GGA-PBEsol gives RbVF3 [Pm-3m] a calculated E$_{g}$ of 1.51 eV.

HSE06+D3(BJ)-ATM predicts that layered hexagonal scandium nitride has a calculated E$_{g}$ of 1.52 eV. When ScN (Fm-3m) is measured, the band gap is 0.9 eV.

HSE06@PBE gives LiCa2ReO6 [Fm-3m] a calculated E$_{g}$ of 3.31 eV.

GW (G0W0 from PBEsol) predicts that ordered GeS$_{0.5}$Se$_{0.5}$ [#26] has a calculated E$_{g}$ of 1.44 eV. Measurements on GeS0.5Se0.5 (alloy, Pnma) find a band gap of 1.38 eV (polarised absorption and photoreflectance).

DFT-LDA gives ZrSiC2 [R3m] (+3.6% biaxial strain in the (0001) plane) a calculated E$_{g}$ of 1.11 eV.

HSE06@PBE predicts that CaIn$_{2}$Se$_{4}$ [#82] has a calculated E$_{g}$ of 2.25 eV.

optB88-vdW predicts that simple cubic silicon (relaxed from Pm-3m) has a calculated E$_{g}$ of 0.00 eV. Measurements on Si (cubic, Fd-3m) find a band gap of 1.12 eV (298 K).

GW (G0W0 from PBE) gives InAlO$_{3}$ [#160] (cell parameters taken from GaAlO$_{3}$) a calculated E$_{g}$ of 1.79 eV.

GW (G0W0 from PBE) predicts that wurtzite GaN [P63mc] (+1.5% biaxial strain in the (0001) plane) has a calculated E$_{g}$ of 2.89 eV. Experimentally, unstrained GaN (hexagonal, P63mc) has a band gap of 3.4 eV.

PW91 predicts that BiF3 [Pm-3m] has a calculated E$_{g}$ of 3.10 eV.

SCAN predicts that KH$_{2}$PO$_{3}$Te [#8] (-1.2% strain applied along the [010] axis) has a calculated E$_{g}$ of 3.45 eV.

GGA-PBE gives HfZr2TiSi4 [Pm] (-1% biaxial strain in the (001) plane) a calculated E$_{g}$ of 0.00 eV.

HSE predicts that ScHf$_{2}$TaO$_{8}$ [#82] (under biaxial strain of +2% in the (001) plane) has a calculated E$_{g}$ of 5.18 eV.

GGA-PBEsol predicts that PbHfO3 [I4/m] has a calculated E$_{g}$ of 2.31 eV. When PbHfO3 (perovskite, Pbam) is measured, the band gap is 3.4 eV (optical measurement).

GGA-PBE gives ordered PbS$_{0.25}$Se$_{0.5}$Te$_{0.25}$ [#160] (under biaxial strain of -0.5% in the (0001) plane) a calculated E$_{g}$ of 0.47 eV.

r²SCAN+rVV10 gives AuGaCl$_{4}$ [#65] a calculated E$_{g}$ of 0.34 eV.